Calculated properties

Within hybrid DFT (HSE06), the (0001) surface of Ca3Mg4 (space group P63/m) (13.6 Å film) is found to have a workfunction of 3.17 eV. Within DFT (r2SCAN), a copper atom occupying a boron lattice site in cubic boron phosphide (dopant: Cu, 12.5%) is found to have a lattice parameter along the a axis of 4.614 angstrom, a ⟨dNN⟩ (dopant site, 4-fold coordination) of 2.120 angstrom and a relative change in mean atomic volume of 5.520 %. ordered AgCl0.5Br0.5 (space group I-42d) was studied in hybrid DFT (HSE06), where its theoretical energy band gap equals 2.41 eV. Within hybrid DFT (HSE06), a zinc atom occupying a silver lattice site in AgCuIn2Te4 (space group I-42m) (substitution level 1/4) (remark: doubtful: it includes the strain energy of another functional's geometry) is found to have a ΔE_sub of 0.29 eV. Within HLE17, TiTe (space group P4/nmm) is found to have a density of electronic states g(E) within roughly 0.4 eV on either side of the Fermi level of 0.763 states/eV per atom. Within mTASK, Hf2FePtSb2 (space group I-42d) is found to have a theoretical energy band gap of 1.53 eV. Within DFT-PBEsol, the (1 0 1) face of Zr4NiP (space group P4/mcc) (thickness t = 4.1 Å) is found to have an E_surf of 1.85 J m-2. Within DFT (r2SCAN), a calcium atom occupying a gold lattice site (next to 10 Au and 2 Sn) in zeta′-Au5Sn (substitution level 1/20) is found to have a density of electronic states g(E) within roughly 0.4 eV on either side of the Fermi level of 0.281 states/eV per atom. Hf3FeRh2 (space group P4/mmm) was studied in DFT-PBEsol, where its heat of formation equals -0.66 eV per atom. WPt3 (space group Pmmn) was studied in DFT (LDA), where its density of electronic states g(E) within roughly 0.4 eV on either side of the Fermi level equals 0.597 states/eV per atom. Neutral interstitial oxygen in Ba3FeSn2O9 (space group P-3m1) (30-site supercell) was studied in DFT (r2SCAN) (remark: doubtful: the cells may differ in a second way, such as a distortion that only some of them made, so their differences needn't come from the stated change), where its density of electronic states g(E) within roughly 0.4 eV on either side of the Fermi level equals 0.046 states/eV per atom, its spin polarization P close to the Fermi level equals 69.40 % and its maximum local spin moment equals 3.284 μB. Within PBEsol+D3(BJ), a neutral missing cadmium atom (next to 4 Te) in Mg3Cd3STe5 (space group P3m1) (48-atom supercell, referenced to the pure elements) (remark: doubtful: it includes the strain energy of another functional's geometry) is found to have a ΔEf of 2.48 eV. Cs2CdPbO4 (space group P2/m) was studied in DFT-PBEsol, where its transverse wave speed cT in a polycrystalline solid equals 2.104 km/s and its elastic-constant Debye temperature TD equals 269.3 K. Within MS1, a bismuth atom occupying an antimony lattice site (next to 4 Ga) in ordered Ga0.5Al0.5As0.5Sb0.5 (space group P3m1) (substitution level 1/9) (remark: doubtful: it includes the strain energy of another functional's geometry) is found to have a ΔE_sub of 0.49 eV. La3PSe2 (space group Immm) was studied in HSEsol, where its density of electronic states g(E) within roughly 0.2 eV on either side of the Fermi level equals 0.360 states/eV per atom. Within TM, a platinum atom occupying a palladium lattice site (site 2 of 3) in La2Pd4AuSb3 (space group C222) (substitution level 1/12) is found to have a density of electronic states g(E) within roughly 0.4 eV on either side of the Fermi level of 0.450 states/eV per atom. Within DFT (r2SCAN), the (1 1 0) face of SrCaGe (space group F-43m) (thickness t = 7.8 Å) is found to have an EA of 3.09 eV. Within DFT-PBEsol, the (101) surface of CaSc2Pt3 (space group P4/mmm) (12.4 Å film) is found to have a theoretical energy band gap of 0.00 eV. A gallium atom occupying a tungsten lattice site in strontium tungstate (space group C2/c) (substitution level 1/4) was studied in DFT-PBEsol (remark: doubtful: it relaxed to a cell whose proportions differ from the given one's by over 8%), where its total spin magnetic moment of the cell equals 3 μB and its maximum local spin moment equals 0.563 μB. Within PET-OMat-S (machine-learned potential), the (0 1 0) face of lanthanum cobalt manganite (space group P2_1/c) (thickness t = 5.4 Å) is found to have an E_surf of 0.84 J m-2. Within hybrid DFT (HSE06), the (1 1 0) face of ordered RuGe0.25Si0.75 (space group P4/mmm) (thickness t = 10.4 Å) is found to have a theoretical energy band gap of 0.00 eV. The (11-20) face of Na4CdAs2 (space group R-3m) (thickness t = 12.8 Å) was studied in DFT (LDA), where its theoretical direct gap Eg,dir equals 0.159 eV. Within DFT-PBEsol, a neutral missing vanadium atom (site 2 of 4) in Hf3V8Mo (space group Cm) (36-site supercell) (remark: doubtful: it relaxed to a cell whose proportions differ from the given one's by over 8%) is found to have a density of electronic states g(E) within roughly 0.4 eV on either side of the Fermi level of 1.482 states/eV per atom. Within TPSSh, a platinum atom occupying a tin lattice site in 2H-tin disulfide (space group P-3m1) (substitution level 1/9) is found to have a theoretical maximum gap around the Fermi energy of 2.256 eV and a theoretical occupied-unoccupied gap of 2.256 eV. Experiment gives undoped SnS2 (berndtite, P-3m1) a band gap of 2.1 eV. Y4NiPd3Si2 (space group Cm) was studied in PET-OMat-S (machine-learned potential), where its isotropic shear modulus μ (Hill approximation) equals 31.00 GPa, its E_VRH equals 84.42 GPa, its frequency of the highest optical mode at Γ in the computed cell equals 322.4 1/cm, its formation energy referenced to the Immm phases of Y2Ni2Si and Y2Pd2Si equals 1.185 meV/atom, its Hill-averaged Poisson ratio equals 0.362 and its polycrystalline P-wave velocity equals 4.644 km/s. Within hybrid DFT (HSE06), ordered K0.4Li0.6Br (space group C2/m) is found to have a theoretical direct gap Eg,dir of 5.667 eV. Within hybrid DFT (HSE06), the (11-20) face of ordered LaNiAs0.5P0.5 (space group P-6m2) (thickness t = 6.1 Å) is found to have a theoretical direct gap Eg,dir of 0.573 eV. Within HISS+SOC, the (010) surface of BeCdHgTe3 (space group Cm) (10.9 Å film) is found to have an ionization potential of 5.63 eV. Within rVV10, a sheet of In2SeS (space group Imm2) (1 layer) is found to have an EA of 4.83 eV. The (1 0 0) face of Ta3W2Mo3 (space group Immm) (thickness t = 8.0 Å) was studied in hybrid DFT (HSE06), where its workfunction equals 4.07 eV. Within MACE-MPA-0 (machine-learned potential), SrNbO3 (space group R-3m) is found to have a cell volume per atom of 13.6 Å³ per atom. In the lab, SrNbO3 (Pnma) shows a volume of 13.07 Å³/atom (diffraction). silica (space group Im-3m) was studied in r2SCAN-L, where its theoretical maximum gap around the Fermi energy equals 5.841 eV and its theoretical occupied-unoccupied gap equals 5.841 eV. When SiO2 (phase not stated) is measured, the band gap is 9.0 eV (300 K).